Computed values

Ta$_2$VC$_3$ (I4/mmm), under biaxial strain of +1.5% in the (001) plane by r²SCAN => volume 10.8 Å³ per atom
W$_2$MoO$_9$ (Cmmm), at 7.5 gigapascals by PET-OMAD-S (machine-learned potential) => volume 14.4 Å³ per atom
LiRuIn$_2$ (Fm$\bar{3}$m), under biaxial strain of +4.5% in the (110) plane by PBE => volume 18.7 Å³ per atom [measured: unstrained LiRuIn2 (Fm-3m): volume = 16.69 Å³/atom (diffraction)]
cubic cesium silver bismuth chloride by PBE => volume 32.8 Å³ per atom [measured: volume = 31.43 Å³/atom (293 K, diffraction)]
TiMoRu2 (P4/mmm) by PBE => volume 14.8 Å³ per atom
CuH$_2$OCl (Cmcm) by MACE-MPA-0+D3(BJ) (machine-learned potential) => volume 11.6 Å³ per atom
rhombohedral lanthanum gallate (R$\bar{3}$c), under biaxial strain of +1.5% in the (0001) plane by PBE => volume 12.5 Å³ per atom [measured: unstrained LaGaO3 (R-3c): volume = 11.91 Å³/atom (diffraction)]
SnZr$_3$O$_8$ (Amm2) by PET-OMat-S (machine-learned potential) => volume 11.7 Å³ per atom
BaCuCoAs$_2$ (I$\bar{4}$m2), under biaxial strain of -3% in the (001) plane by MACE-MPA-0 (machine-learned potential) => volume 20.6 Å³ per atom
La2LuAl3O9 (Cmmm), at 3 GPa by PBE => volume 10.6 Å³ per atom
FePdCo$_2$ (I4/mmm) by EAM (force field) => volume 12.3 Å³ per atom
MgCdHF$_3$ (Cmcm), at 3 gigapascals by PET-OMat-S (machine-learned potential) => volume 12.5 Å³ per atom
stannite Cu2MnSnSe4 (I-42m) by MACE-MPA-0 (machine-learned potential) => volume 24.3 Å³ per atom
Rb2TeO3 (C2/m), +2% biaxial strain in the (010) plane by PET-OMAD-S (machine-learned potential) => volume 24.0 Å³ per atom [measured: unstrained Rb2TeO3 (C2/m): volume = 22.73 Å³/atom (diffraction)]
NdY$_2$O$_4$Cl (P4/mmm) by SevenNet-0 (machine-learned potential) => volume 18.0 Å³ per atom
cesium lead triiodide (Amm2) by PBE (remark: doubtful) => volume 50.9 Å³ per atom [measured: CsPbI3 (Pnma): volume = 44.39 Å³/atom (293 K, diffraction)]
W2MoReTe8 (Pm), +0.8% uniaxial strain along [100] by PBE+D3(BJ) => volume 24.6 Å³ per atom
AgAl$_3$ (Cmmm) by PBE => volume 16.8 Å³ per atom
MnNbO$_2$S$_2$ (Pm), at 8 gigapascals by SevenNet-0 (machine-learned potential) (remark: doubtful: it relaxed to a cell whose proportions differ from the given one's by over 8%) => volume 13.6 Å³ per atom
double perovskite LiLa$_2$RuO$_6$ by PBE (remark: not the ground state) => volume 12.6 Å³ per atom [measured: volume = 12.20 Å³/atom (diffraction)]
Pb$_3$ZrHf$_2$O$_9$ (P4/mmm) by SevenNet-l3i5 (machine-learned potential) => volume 14.5 Å³ per atom
Nb$_2$Ru$_4$CuAl$_3$ (Amm2) by PBEsol => volume 14.1 Å³ per atom
TiSiC2 (P3m1), -2.4% uniaxial strain along [11-20] by PBEsol => volume 11.5 Å³ per atom
Mo$_4$FeCoB$_4$ (P4/m), under biaxial strain of +2% in the (110) plane by PBE => volume 10.7 Å³ per atom
TaWSSe$_3$ (P3m1), under biaxial strain of -0.75% in the (0001) plane by PBE+D3(BJ) => volume 19.7 Å³ per atom
NbSSe (R3m) by GFN1-xTB (tight binding) => volume 16.4 Å³ per atom
Lu$_2$Sc$_2$InGa$_2$N$_7$ (Imm2) by PET-OMAD-S (machine-learned potential) => volume 11.4 Å³ per atom
IrCu$_2$Al (R3m) by r²SCAN => volume 12.8 Å³ per atom
Cd$_2$ZnSeTe$_2$ (P3m1) by revPBE+D3(BJ) => volume 29.8 Å³ per atom
ordered Hf$_{0.5}$Ti$_{0.5}$O$_2$ (P$\bar{4}$m2), at 3 gigapascals by r²SCAN => volume 10.2 Å³ per atom
Ni$_3$SeO$_6$ (R3), under biaxial strain of +0.5% in the (10$\bar{1}$0) plane by PBEsol (remark: not the ground state) => volume 9.6 Å³ per atom
GeSi$_5$C$_6$ (P3m1), -3% uniaxial deformation along [11$\bar{2}$0] by GFN1-xTB (tight binding) => volume 11.2 Å³ per atom